At the r²SCAN level, SrMg4AsP7 [P1] (remark: doubtful) shows a low-frequency dielectric constant of 22.7.
According to r²SCAN, S3 Se1 Sr5 Te1 [Cm, No. 8] has a formation energy of -2.34 eV/atom.
According to SevenNet-0+D3(BJ) (machine-learned potential), S1 Se1 W1 [R3m, No. 160] (+1% (0001) biaxial strain) (remark: without LO-TO splitting) has a highest Γ-point phonon frequency of 395 cm⁻¹. Experiment gives S1 Se1 W1 (Janus 2H-type monolayer, P3m1) a highest zone-centre phonon of 423 cm⁻¹ (monolayer, 10 K, Raman).
According to MACE-MPA-0+D3(BJ) (machine-learned potential), Al1 In2 Lu1 S2 Se4 [P1, No. 1] has a compression modulus of 66 GPa.